crystal & symmetry & system & theory & remark & result & observed \\
\hline
Ir2GaGe & Fm-3m, #225 & wavelength: 800, thickness: 10 & PBEsol & - & minimum plasma energy over polarizations 6.04 eV; R(800 nm) 62 %; plasmonic quality factor −ε1/ε2 at 800 nm 0.36; L* value 76; colour coordinate a* 3; b* (yellowness/blueness) -1 & - \\
anatase-type ZrO2 & I41/amd & - & r2SCAN & - & hole effective mass in the heaviest direction 2.21 mₑ; separation ΔE between the top valence band and the next lower band at the hole band edge 0.00 eV; minimum interband spacing to the next-higher band over near-edge electron states 0.85 eV; minimum splitting between the top two valence bands near the VBM 0.00 eV & - \\
LiCaN & F-43m, #216 & - & r2SCAN+rVV10 & - & theoretical density 2.44 g/cm³; E_compound − E_competing phases 39 meV/atom; cohesive energy Ec 3.65 eV/atom & - \\
Ca3Pt & Cmcm, #63 & wavelength: 633, thickness: 10 & r2SCAN, for the best-conducting or the mean polarisation & - & lowest plasmon energy for the most conductive or the average polarisation 9.91 eV & - \\
V2O5 & Cmm2, #35 & - & r2SCAN+rVV10 & - & orientation-averaged dn/dp 34.92 10⁻³ per GPa; maximum stress-optic constant C 27.45 per TPa; largest longitudinal-mode acousto-optic figure of merit 141.5 10⁻¹⁵ s³/kg; maximum Brillouin figure of merit n⁷p²/(ρv) 2545.5 10⁻⁹ m² s/kg & - \\
K2SrCl4 & I-42d, #122 & - & r2SCAN+rVV10 & without LO-TO splitting & highest optical phonon frequency at Γ 208 1/cm & - \\
K2TiO2F2 & Fmm2, #42 & - & HSE06 & - & calculated smallest valence-to-conduction band separation at the same k-point 4.60 eV & - \\
TiMo3B4 & Amm2, #38 & - & r2SCAN & - & heat of formation -0.69 eV/atom & - \\
K2PdH2 & I4/mmm, #139 & - & HSE06 & - & calculated smallest valence-to-conduction band separation at the same k-point 2.01 eV & - \\
SrGa2O4 & Fd-3m, #227 & - & HSE06 & - & mean atomic volume 12.5 A^3/atom & SrGa2O4 (P21/c): volume 14.42 Å³/atom (diffraction) \\
NaSrSb & P-62m & - & G0W0 with spin-orbit coupling & - & calculated bandgap 1.84 eV & - \\
SrPb4Er4Se11 & C2/m, #12 & - & PBEsol & - & heat of formation -1.33 eV/atom & - \\
CoCu2AgAu7O2 & R3m & - & r2SCAN+rVV10 & - & largest principal plasma frequency 7.79 eV; largest minus smallest principal plasma frequency 6.49 eV & - \\
gamma-PdCl2 & - & - & a learned potential, harmonic, on a structure that the potential relaxed and DFT didn't & - & minimum optical mode frequency at Γ from a machine-learning force field (MLFF, imaginary modes negative) 48 1/cm; highest Γ-point phonon frequency without LO-TO splitting (machine-learning potential) 357 1/cm; lowest phonon frequency at cell-doubling wavevectors from a machine-learning potential (negative if imaginary) 35 1/cm; wavenumber of the largest imaginary mode from a machine-learned force field (written as negative, 0 if absent) 0 1/cm; highest phonon frequency from a machine-learned interatomic potential 378 1/cm; mean phonon frequency ⟨ω⟩ (MLIP) 205 1/cm & - \\
ReAlSi & C2/m & - & r2SCAN+rVV10 & - & heat of formation -0.49 eV/atom & - \\
Cs2PdBr4 & P4/mmm, #123 & - & r2SCAN+rVV10 with independent particles and HSE06's gap, where absorption reaches 1 per μm & - & optical absorption edge taken at α = 1 μm⁻¹ 3.56 eV & - \\